With HSE06 hybrid DFT, we obtain for a sheet of Pb5SnSe6 [No. 38] (layer count 1) a calculated minimum vertical band gap of 1.713 eV.

Calculations on the point defect Ag_Ti⁰ in K2Ag2TiS4 [No. 21] (36-site supercell) with r2SCAN meta-GGA yield a M_tot per cell of 3 μB and a maximum atom-resolved spin moment of 0.377 μB.

With HSE06 hybrid DFT, we obtain for the (010) surface of V11Cr [Cmmm] (18.8 Å film) an average DOS within approximately ±0.2 eV of the Fermi level of 1.148 states/eV per atom.

With DFT (PBEsol), we obtain for the TiNbMoCo (010) surface [No. 44] (6.4 Å thick layer) a vacuum work function of 4.40 eV.

With HSE06 hybrid DFT, we obtain for the point defect As_Se in Sn4SeTe3 [No. 65] (1 out of 4) a calculated energy separation between the highest filled and lowest empty states of 0.000 eV.

With DFT (PBEsol), we obtain for Rb2PtH6 [Fm-3m] a calculated minimum vertical band gap of 3.925 eV.

Calculations on the (10-10) surface of Mg3PtPd2Ga3 [P-62m] (6.0 Å film) with r2SCAN meta-GGA (remark: doubtful: the k-mesh, or the interpolation on it, may be too coarse) yield a vacuum work function of 3.94 eV.

Calculations on Mg3WN3 [Cmcm] with r²SCAN+D3(BJ)-ATM+SOC (remark: doubtful: the k-mesh, or the interpolation on it, may be too coarse) yield an average DOS within approximately ±0.4 eV of the Fermi level of 0.035 states/eV per atom.

With r2SCAN meta-GGA, we obtain for SnHfS3 [No. 62] a crystal density of 5.318 g/cm³, a ⟨d_NN⟩ of 2.545 Å, a lattice parameter a of 9.381 Å, a b-axis length of 3.701 Å, a lattice constant c of 14.15 Å and a mean Hf–neighbor distance (6 nearest neighbors) of 2.548 Å. In the lab, it shows a density of 5.578 g/cm³ (orthorhombic, calculated from X-ray cell) and a = 9.139, b = 3.694, c = 13.875 Å (diffraction, on the paper's own axes).

With PBEsol+D3(BJ), we obtain for the point defect In_Tl (site 1 of 2) in RbLaTl2I6 [No. 146] (1 out of 6) (remark: doubtful: it includes the strain energy of another functional's geometry) a substitution energy E_sub of 0.37 eV.

With HSEsol, we obtain for Se substituting for B (site 1 of 2) in beta-MoB2 [R-3m] (1 in 16) an average DOS within approximately ±0.4 eV of the Fermi level of 0.198 states/eV per atom.

Calculations on the (11-20) surface of LaAl2Ge2 [P-3m1] (6.4 Å film) with DFT-LDA yield a calculated band gap of 0.00 eV. Experiment gives bulk LaAl2Ge2 (P-3m1) a band gap of 0 eV (a metal, no gap).

With HSE06 hybrid DFT, we obtain for Cs2KRbCa4Bi4 [I4mm] an average volume per atom of 44.2 Å³/atom.

With r2SCAN meta-GGA, we obtain for the (010) surface plane of rubidium metavanadate (RbVO3) [No. 57] (11.3 Å thick layer) an electron affinity (EA) of 3.21 eV.

Calculations on the MgZr3N4 (100) surface [No. 139] (9.0 Å thick layer) with HSE06 hybrid DFT yield an average DOS within approximately ±0.2 eV of the Fermi level of 0.124 states/eV per atom.

Calculations on TaNb3Ni2Si4 [Cm] with BEEF-vdW yield an average volume per atom of 14.3 Å³/atom.

With DFT-LDA, we obtain for the MgZr2Mo (110) surface [No. 123] (7.2 Å thick layer) a vacuum work function of 4.42 eV.

Calculations on the point defect V_Zn⁰ in RuCuZn2 [No. 123] (32-atom cell, μ_i = μ_i(pure element)) with r2SCAN meta-GGA yield a formation energy of 2.41 eV.

Calculations on the point defect V_Ni⁰ (next to 6 Ge, 4 Ni and 1 Pt) in PdNi5PtGe4 [No. 156] (33-atom cell, μ_i = μ_i(pure element)) with r2SCAN meta-GGA yield a formation energy of 0.66 eV.

With optB88-vdW, we obtain for Ca4LaY3Ir4Zn4 [C2] a calculated band gap of 0.00 eV.

With r²SCAN+D3(BJ)-ATM, we obtain for the LiRuO3 (100) surface [No. 62] (10.3 Å thick layer) a vacuum work function of 5.21 eV.

Calculations on Rb2CaNiF6 [No. 225] with LDA+U yield a maximum atom-resolved spin moment of 1.847 μB.

With MACE-MPA-0 (machine-learned potential), we obtain for the Sc5TiIn6 (001) surface [No. 71] (13.3 Å thick layer) a specific surface energy of 0.96 J m⁻².

With HSE06 hybrid DFT, we obtain for the Ba2CuP2O8 (001) surface [No. 12] (13.2 Å thick layer) (remark: not the ground state) a VBM depth below vacuum of 6.66 eV.

Calculations on the point defect Ga_Ge in Mg3Ge2 [No. 96] (1 out of 16) with DFT-LDA (remark: doubtful: it includes the strain energy of another functional's geometry) yield a substitution energy E_sub of -0.04 eV.

Calculations on the HfZr2Ti2N5 (110) surface [No. 107] (8.9 Å thick layer) with SevenNet-l3i5 (machine-learned potential) yield a specific surface energy of 1.30 J m⁻².

Calculations on Nb6MoRu [No. 139] with SevenNet-0 (machine-learned potential) yield an average volume per atom of 17.4 Å³/atom.

With PBEsol+DMFT, we obtain for the TaMnFeSn (110) surface [No. 216] (6.4 Å thick layer) a calculated band gap of 0.00 eV.

Calculations on the PdPt2Sb2 (10-11) surface [No. 166] (10.3 Å thick layer) with r2SCAN meta-GGA yield a specific surface energy of 1.02 J m⁻².

Calculations on the point defect V_Cu⁰ (site 2 of 3) in ZrCu7Al5 [No. 8] (26-atom cell, μ_i = μ_i(pure element)) with r2SCAN meta-GGA yield a formation energy of 1.60 eV.

With AM05, we obtain for the point defect Sb_Si (site 4 of 8) in GeSi2 [No. 6] (1 out of 16) (remark: doubtful: it includes the strain energy of another functional's geometry) a substitution energy E_sub of 0.87 eV.

Calculations on the point defect Na_Mg in MgPt3O6 [No. 65] (1 out of 6) with r2SCAN meta-GGA yield a lattice parameter a of 7.132 Å, a b-axis length of 9.972 Å, a lattice constant c of 3.159 Å, a ⟨d_NN⟩ (dopant site, 8-fold coordination) of 2.376 Å and a relative change in volume per atom of 0.279 %.